At the r2SCAN+rVV10 level, a substitutional sulfur impurity at the selenium site (SSe) (site 1 of 4) in trigonal WMoSe2Te2 (P3m1) (1 in 12) shows a lattice constant a of 3.411 Å, a lattice constant c of 27.33 Å, a mean distance from the doped site to its 3 nearest neighbours of 2.421 Å and a change in volume per atom of -0.478 %.
At the PBEsol level, CuAu-I Ga0.5Al0.5As shows a lattice constant a of 4.012 Å and a lattice constant c of 5.669 Å.
According to PBE, a substitutional cadmium impurity at the indium site (CdIn) in monoclinic cesium indium arsenide (Cs6InAs3) (P2_1/m) (1 in 4) has a lattice constant a of 10.88 Å, a lattice constant b of 6.453 Å, a lattice constant c of 12.41 Å, a mean distance from the doped site to its 3 nearest neighbours of 2.700 Å and a change in volume per atom of -0.101 %.
At the PBEsol level, a thin (0001)-oriented layer of VSi2 (vanadium disilicide) (about 8 Å thick) shows a lattice constant a of 4.537 Å, a lattice constant b of 7.858 Å, a mean distance to the nearest neighbour of 2.467 Å and a height between the outermost atoms of 6.422 Å.
According to PBE, Al3Ni (Pm-3m) has a lattice constant a of 3.846 Å, a density of 4.075 g/cm³, a mean distance to the nearest neighbour of 2.720 Å and a shortest distance between two atoms of 2.720 Å. Measurements on Al3Ni (ε, Pnma) find a density of 3.95 g/cm³.
According to PBEsol, a substitutional gallium impurity at the zinc site (GaZn) (next to 2 Ge, 4 Ti and 6 Zn) in monoclinic zinc titanium germanide (Zn3Ti2Ge3) (C2/m) (11.1% Ga) has a lattice constant a of 9.418 Å, a lattice constant b of 3.724 Å, a lattice constant c of 7.455 Å, a mean distance from the doped site to its 12 nearest neighbours of 2.795 Å and a change in volume per atom of 0.023 %.
At the PBE level, tetragonal FeSbO4 (iron antimonate) (I4_1md) shows a lattice constant a of 6.675 Å, a lattice constant c of 6.078 Å, a density of 5.926 g/cm³, a mean distance to the nearest neighbour of 1.936 Å and a shortest distance between two atoms of 1.880 Å. When FeSbO4 (rutile, P42/mnm) is measured, the density is 6 g/cm³ (powder).
At the LDA level, a substitutional tellurium impurity at the antimony site (TeSb) (site 1 of 5) in monoclinic ordered Ga0.8Al0.2Sb (Cm) (1 in 15) shows a lattice constant a of 7.503 Å, a lattice constant b of 4.318 Å, a lattice constant c of 17.53 Å, a mean distance from the doped site to its 4 nearest neighbours of 2.727 Å and a change in volume per atom of 1.380 %.
At the r2SCAN+D3(BJ) level, Sc substituting for Zr (site 1 of 2) in Hf3Zr2S5Te5 (P3m1) (16.7% Sc) shows a lattice constant a of 3.787 Å, a lattice constant c of 31.85 Å, a mean distance from the doped site to its 3 nearest neighbours of 2.552 Å and a change in volume per atom of -0.124 %.
According to PBE, Hf2TiN3 (Immm) has a lattice constant a of 3.162 Å, a lattice constant b of 4.461 Å, a lattice constant c of 9.456 Å, a density of 11.13 g/cm³, a mean distance to the nearest neighbour of 2.218 Å and a shortest distance between two atoms of 2.215 Å.
According to r2SCAN, a substitutional zinc impurity at the platinum site (ZnPt) in orthorhombic platinum palladium silicide (PtPdSi2) (Pmc2_1) (25% Zn) has a lattice constant a of 3.548 Å, a lattice constant b of 6.047 Å, a lattice constant c of 5.585 Å, a mean distance from the doped site to its 10 nearest neighbours of 2.655 Å and a change in volume per atom of 0.168 %.
At the PBE+D3(BJ) level, Bi3Te2Se (P3m1) shows a lattice constant a of 4.360 Å and a lattice constant c of 23.27 Å.
At the PBE level, a substitutional indium impurity at the bismuth site (InBi) (site 3 of 3) in orthorhombic intermetallic CoBi3 (Pnma) (4.17% In) shows a lattice constant a of 8.890 Å, a lattice constant b of 4.096 Å, a lattice constant c of 11.76 Å, a mean distance from the doped site to its nearest neighbour of 2.795 Å and a change in volume per atom of -0.760 %.
According to r2SCAN, a substitutional indium impurity at the zinc site (InZn) (next to 4 S) in trigonal Cd2Zn2S3Te (P3m1) (25% In) has a lattice constant a of 4.156 Å, a lattice constant c of 13.89 Å, a mean distance from the doped site to its 4 nearest neighbours of 2.633 Å and a change in volume per atom of 5.649 %.
According to PBEsol, a substitutional antimony impurity at the tin site (SbSn) (6-fold site) in monoclinic Sn3Ge2SiN8 (C2/m) (1 in 6) has a lattice constant a of 10.40 Å, a lattice constant b of 6.061 Å, a lattice constant c of 6.089 Å, a mean distance from the doped site to its 6 nearest neighbours of 2.105 Å and a change in volume per atom of 0.804 %.
At the PBEsol level, a substitutional bismuth impurity at the niobium site (BiNb) (site 1 of 2) in hexagonal ordered Ta0.5Nb0.5N (P-6m2) (1 in 12) shows a lattice constant a of 2.943 Å, a lattice constant c of 17.32 Å, a mean distance from the doped site to its 6 nearest neighbours of 2.406 Å and a change in volume per atom of 1.662 %.
At the PBE level, an ultrathin sheet of HfSnTe2Se2 shows a lattice constant a of 3.869 Å, a lattice constant b of 7.034 Å, a mean distance to the nearest neighbour of 2.757 Å, a height between the outermost atoms of 3.417 Å and a mean distance from Te to its 3 nearest neighbours of 2.964 Å.
At the PBE+D3(BJ) level, P substituting for Se (3-fold site) in Sc2Se2Te (R3m) (under -1% of biaxial strain in the (0001) plane, 25% P) shows a lattice constant a of 3.841 Å, a lattice constant c of 27.71 Å, a mean distance from the doped site to its 3 nearest neighbours of 2.574 Å and a change in volume per atom of -2.875 %.
At the PBE+D3(BJ) level, trigonal ZrMoS3Te (P3m1) shows a lattice constant a of 3.319 Å and a lattice constant c of 12.83 Å.
At the PBEsol level, trigonal magnesium zinc oxide (MgZn5O6) (P3m1) shows a lattice constant a of 3.243 Å and a lattice constant c of 15.57 Å.
At the PBEsol level, hexagonal intermetallic NbCu (P6_3/mmc) shows a lattice constant a of 3.978 Å and a lattice constant c of 4.672 Å.
According to PBEsol, hexagonal intermetallic LaPd5 (P6/mmm) has a lattice constant a of 5.297 Å and a lattice constant c of 4.422 Å. Experiment gives it a = 5.3, c = 4.431 Å (diffraction).
At the r2SCAN level, orthorhombic Na2CdSiO4 (C222_1) shows a lattice constant a of 7.811 Å, a lattice constant b of 8.185 Å and a lattice constant c of 7.054 Å.
At the r2SCAN level, monoclinic Pb3SSe2 (C2/m) shows a lattice constant a of 7.497 Å, a lattice constant b of 12.97 Å and a lattice constant c of 4.320 Å.